Calculated properties

We ran DFT-PBEsol on a zinc-for-mercury substitution in zinc-blende HgTe (1/16 substitution) and found that its calculated occupied-unoccupied gap is 0.000 eV. We ran vdW-DF on a (100)-oriented YCuAs2 surface (No. 129) (d_slab = 3.9 Å) and found that its calculated band gap E_g is 0.0 eV. When an indium-for-germanium substitution in GeSi11 (No. 156) (1/4 substitution) is calculated with DFT-PBEsol, the energy of substitution is 1.1 eV. We ran DFT-PBEsol on a neutral Si vacancy in CoNiSi4 (P4/mmm) (24-atom cell) and found that its average displacement of first-nearest-neighbor atoms away from the defect site is -0.007 Å and its largest displacement of a host atom is 0.047 Å. When a (11-20)-oriented InB3P2Sb2 surface (No. 160) (d_slab = 5.6 Å) is calculated with PBE+D3(BJ), the vacuum work function is 4.9 eV. When a (010)-oriented HfZrNbN3 surface (No. 44) (d_slab = 8.9 Å) is calculated with PET-OMat-S (machine-learned potential), the surface formation energy is 1.2 J m⁻². We ran DFT-PBE on Li4AgCl5 (No. 139) and found that its wavenumber of the lowest-lying optical phonon at the Brillouin zone centre (negative if imaginary) is 29.41 cm⁻¹. When the (001) surface of Al (Fm-3m) (16.1 Å film) is calculated with DFT-r2SCAN, the average nearest-neighbor distance ⟨d_NN⟩ is 2.803 Å, the height difference between the highest and lowest nuclei in the film is 13.83 Å and the shortest interatomic distance d_min is 2.793 Å. When Mg8LaPr3 (No. 115) is calculated with DFT-PBE, the mean atomic volume is 28 Å^3/atom. We ran DFT-PBE on PtNiGeSi (No. 11) and found that its lattice parameter a is 5.374 Å, its b lattice parameter is 3.572 Å, its c lattice constant is 6.085 Å, its crystal density is 10.08 g/cc, its average nearest-neighbor distance ⟨d_NN⟩ is 2.386 Å and its cell angle beta (conventional cell) is 90.04 °. When CoPtSi4 (No. 123) is calculated with DFT-PBEsol, the density of electronic states g(E) within roughly 0.2 eV on either side of the Fermi level is 0.205 states/eV per atom. We ran PBE+D3 on a (010)-oriented CaHgF4 surface (No. 65) (d_slab = 11.1 Å) and found that its electron affinity χ is 4.9 eV. When a (001)-oriented rock-salt ScSe surface (d_slab = 16.2 Å) is calculated with DFT-PBEsol, the vacuum work function is 3.3 eV. We ran DFT-PBEsol on a (11-20)-oriented ordered Al0.5Ga0.5As surface (No. 156) (d_slab = 4.0 Å) and found that its surface formation energy is 0.6 J m⁻². We ran DFT-PBE on Mg2ZnSiO5 (Cmme) and found that its reciprocal of the direction-averaged inverse hole effective mass is 1.701 m₀. We ran HSE06@PBE on CsNbF6 (No. 148) and found that its calculated minimum direct energy gap is 8.319 eV. When a (110)-oriented TeSe surface (No. 123) (d_slab = 14.3 Å) is calculated with DFT-PBEsol, the vacuum work function is 4.7 eV. We ran WC on a (100)-oriented C11b Zr2Pd surface (d_slab = 5.0 Å) (remark: doubtful: the cell's symmetry or starting geometry may have kept it from a lower structure) and found that its density of electronic states g(E) within roughly 0.2 eV on either side of the Fermi level is 1.358 states/eV per atom. When ZrSe2 (No. 14) is calculated with r2SCAN+rVV10, the calculated largest energy gap near the Fermi level is 0.634 eV and the calculated occupied-unoccupied gap is 0.634 eV. In the lab, ZrSe2 (1T, P-3m1) shows a band gap of 1.2 eV. When ZnTiO3 (No. 33) is calculated with DFT-r2SCAN, the E_f is -2.6 eV/atom. In experiments on ZnTiO3 (R-3), the formation enthalpy is -309.1 kcal/mol (298 K). We ran DFT-PBEsol on a (110)-oriented B1 LiH surface (d_slab = 9.8 Å) and found that its electron affinity χ is 1.4 eV. When ilmenite-type NaNbO3 is calculated with r2SCAN+D3(BJ), the calculated band gap E_g is 4.6 eV. Experimentally, NaNbO3 (Pbcm) has a band gap of 3.4 eV (approximate typical value). When TiTa3Mo4 (No. 35) is calculated with MACE-MPA-0 (machine-learned potential), the Hill shear modulus is 71.07 GPa, the Hill-averaged Young's modulus is 193.1 GPa and the Hill-averaged Poisson ratio is 0.358. We ran PET-OMat-S (machine-learned potential) on Al2B4N3P3 (No. 8) and found that its E_f is -0.5 eV/atom.